DFT results

r²SCAN run on In3Al3Sb2As4 (P3m1, no. 156) finished: absorption edge at α = 10 μm⁻¹ = 2.152 eV, R at 589 nm = 36.02 %, refractive index at 589 nm = 3.956, optical extinction coefficient at a wavelength of 589 nm = 0.412, refractive index at 193 nm = 1.101, optical extinction coefficient at a wavelength of 193 nm = 2.425
HSE06+D3 run on LiYO2 (P4/nmm, no. 129) finished: absorption edge at α = 10 μm⁻¹ = 6.672 eV, R at 589 nm = 8.703 %, refractive index at 589 nm = 1.837, optical extinction coefficient at a wavelength of 589 nm = 0.000, refractive index at 193 nm = 2.187, optical extinction coefficient at a wavelength of 193 nm = 0.124
r²SCAN run on Mg2Cd2S2TeSe (Pm) finished: absorption edge at α = 10 μm⁻¹ = 3.507 eV, R at 589 nm = 18.62 %, refractive index at 589 nm = 2.517, optical extinction coefficient at a wavelength of 589 nm = 0.056, refractive index at 193 nm = 2.144, optical extinction coefficient at a wavelength of 193 nm = 1.675
AK13 run on γ-Ge3N4 (Fd-3m, no. 227), -2.4% (110) biaxial strain finished: absorption edge at α = 10 μm⁻¹ = 4.791 eV, R at 589 nm = 17.15 %, refractive index at 589 nm = 2.414, optical extinction coefficient at a wavelength of 589 nm = 0.000, refractive index at 193 nm = 2.993, optical extinction coefficient at a wavelength of 193 nm = 0.697 [experimental value: unstrained Ge3N4 (Fd-3m): refractive index 2.4 (Brillouin scattering combined with laser ultrasonics)]
mTASK run on Al4S2Se3Te (Pm, no. 6) finished: absorption edge at α = 10 μm⁻¹ = 4.024 eV, R at 589 nm = 18.60 %, refractive index at 589 nm = 2.512, optical extinction coefficient at a wavelength of 589 nm = 0.099, refractive index at 193 nm = 3.086, optical extinction coefficient at a wavelength of 193 nm = 1.338
DD-r²SCANH run on Mg4HfSiO8 (P3m1, no. 156) finished: absorption edge at α = 10 μm⁻¹ = 8.777 eV, R at 589 nm = 5.859 %, refractive index at 589 nm = 1.639, optical extinction coefficient at a wavelength of 589 nm = 0.000, refractive index at 193 nm = 1.778, optical extinction coefficient at a wavelength of 193 nm = 0.000
HSE06+D3(BJ) run on HAlS2 (Pmn2_1, no. 31) finished: absorption edge at α = 10 μm⁻¹ = 5.349 eV, refractive index at 193 nm = 2.879, optical extinction coefficient at a wavelength of 193 nm = 1.576
evGW0@r²SCAN run on BaSrLaTaO6 (Cm, no. 8) finished: absorption edge at α = 10 μm⁻¹ = 6.258 eV, R at 589 nm = 10.96 %, refractive index at 589 nm = 1.990, optical extinction coefficient at a wavelength of 589 nm = 0.000, refractive index at 193 nm = 2.823, optical extinction coefficient at a wavelength of 193 nm = 0.234
LDA run on BaCdO2 (P4/nmm, no. 129) finished: absorption edge at α = 10 μm⁻¹ = 2.736 eV, R at 589 nm = 18.75 %, refractive index at 589 nm = 2.500, optical extinction coefficient at a wavelength of 589 nm = 0.239, refractive index at 193 nm = 1.829, optical extinction coefficient at a wavelength of 193 nm = 1.256
mTASK run on ordered Si1.5Ge0.5C3 (Cm, no. 8), uniaxial [100] strain of +2.4% finished: absorption edge at α = 10 μm⁻¹ = 4.194 eV, R at 589 nm = 21.29 %, refractive index at 589 nm = 2.713, optical extinction coefficient at a wavelength of 589 nm = 0.019, refractive index at 193 nm = 3.458, optical extinction coefficient at a wavelength of 193 nm = 1.021
r²SCAN run on Sc4P2SbAsO16 (Immm, no. 71), uniaxial [010] strain of +1.2% finished: absorption edge at α = 10 μm⁻¹ = 5.044 eV, R at 589 nm = 12.63 %, refractive index at 589 nm = 2.103, optical extinction coefficient at a wavelength of 589 nm = 0.004, refractive index at 193 nm = 2.260, optical extinction coefficient at a wavelength of 193 nm = 0.939
PBEsol run on LiSeAsS (Cm), +1% biaxial strain in the (100) plane, other dimensions held finished: absorption edge at α = 10 μm⁻¹ = 0.625 eV, R at 589 nm = 50.93 %, refractive index at 589 nm = 2.547, optical extinction coefficient at a wavelength of 589 nm = 2.860, refractive index at 193 nm = 2.066, optical extinction coefficient at a wavelength of 193 nm = 1.783
PBEsol run on BeCu2GeS4 (I-4, no. 82), (001) biaxial strain, ε∥ = -1.5%, ε⊥ = 0 finished: absorption edge at α = 10 μm⁻¹ = 1.760 eV, R at 589 nm = 32.61 %, refractive index at 589 nm = 3.121, optical extinction coefficient at a wavelength of 589 nm = 1.241, refractive index at 193 nm = 2.457, optical extinction coefficient at a wavelength of 193 nm = 1.698
mTASK run on 2H-WSe2, under +2.25% shear between [1-100] and [11-20] finished: absorption edge at α = 10 μm⁻¹ = 1.843 eV, R at 589 nm = 33.18 %, refractive index at 589 nm = 3.645, optical extinction coefficient at a wavelength of 589 nm = 0.495, refractive index at 193 nm = 2.429, optical extinction coefficient at a wavelength of 193 nm = 2.307 [experimental value: unstrained WSe2 (P63/mmc): refractive index 4.5 (at 589 nm, only one index listed)]
AK13 run on HfSi3C4 (Amm2, no. 38), ordered Pm structure finished: absorption edge at α = 10 μm⁻¹ = 3.253 eV, R at 589 nm = 25.88 %, refractive index at 589 nm = 3.071, optical extinction coefficient at a wavelength of 589 nm = 0.000, refractive index at 193 nm = 2.820, optical extinction coefficient at a wavelength of 193 nm = 1.905
r²SCAN run on MgZn5S4Te2 (R3, no. 146) finished: absorption edge at α = 10 μm⁻¹ = 3.589 eV, R at 589 nm = 20.54 %, refractive index at 589 nm = 2.658, optical extinction coefficient at a wavelength of 589 nm = 0.033, refractive index at 193 nm = 2.397, optical extinction coefficient at a wavelength of 193 nm = 2.212
GW (G0W0@HSE06) run on Li2BaSiO4 (I-42m, no. 121), -1% (100) biaxial strain finished: absorption edge at α = 10 μm⁻¹ = 8.651 eV, R at 589 nm = 6.185 %, refractive index at 589 nm = 1.662, optical extinction coefficient at a wavelength of 589 nm = 0.000, refractive index at 193 nm = 1.817, optical extinction coefficient at a wavelength of 193 nm = 0.000
HSE06 run on BaCaAl2O5 (Cm, no. 8), using the SrCaAl2O5 cell parameters finished: absorption edge at α = 10 μm⁻¹ = 5.393 eV, R at 589 nm = 9.979 %, refractive index at 589 nm = 1.924, optical extinction coefficient at a wavelength of 589 nm = 0.000, refractive index at 193 nm = 2.115, optical extinction coefficient at a wavelength of 193 nm = 0.170
SG4 run on SrCrO4 (Pnma, no. 62) finished: absorption edge at α = 10 μm⁻¹ = 2.758 eV, R at 589 nm = 19.38 %, refractive index at 589 nm = 2.573, optical extinction coefficient at a wavelength of 589 nm = 0.000, refractive index at 193 nm = 2.002, optical extinction coefficient at a wavelength of 193 nm = 1.579 [experimental value: SrCrO4 (P21/c): refractive index 2.01]
r²SCAN+D3(BJ) run on HgBrI (Cmc21), at 2 GPa finished: absorption edge at α = 10 μm⁻¹ = 2.769 eV, R at 589 nm = 21.32 %, refractive index at 589 nm = 2.715, optical extinction coefficient at a wavelength of 589 nm = 0.010, refractive index at 193 nm = 1.719, optical extinction coefficient at a wavelength of 193 nm = 1.333
HSE06 run on Cd4Ga6O12S (I-43m, no. 217) finished: absorption edge at α = 10 μm⁻¹ = 3.832 eV, R at 589 nm = 8.406 %, refractive index at 589 nm = 1.817, optical extinction coefficient at a wavelength of 589 nm = 0.000, refractive index at 193 nm = 2.080, optical extinction coefficient at a wavelength of 193 nm = 0.497
PBEsol run on Mg4ZnCdSe6 (C2, no. 5) finished: absorption edge at α = 10 μm⁻¹ = 2.677 eV, R at 589 nm = 30.49 %, refractive index at 589 nm = 3.446, optical extinction coefficient at a wavelength of 589 nm = 0.254, refractive index at 193 nm = 2.271, optical extinction coefficient at a wavelength of 193 nm = 2.151
r²SCAN run on Ba2MgMoO6 (Fm-3m, no. 225) finished: absorption edge at α = 10 μm⁻¹ = 3.123 eV, R at 589 nm = 18.36 %, refractive index at 589 nm = 2.499, optical extinction coefficient at a wavelength of 589 nm = 0.000, refractive index at 193 nm = 2.011, optical extinction coefficient at a wavelength of 193 nm = 0.054
HSE06 run on Sr3GeO (Pnma, no. 62), under an applied pressure of 2 GPa (remark: doubtful: the k-mesh, or the interpolation on it, may be too coarse) finished: absorption edge at α = 10 μm⁻¹ = 1.128 eV, R at 589 nm = 34.46 %, refractive index at 589 nm = 3.538, optical extinction coefficient at a wavelength of 589 nm = 0.999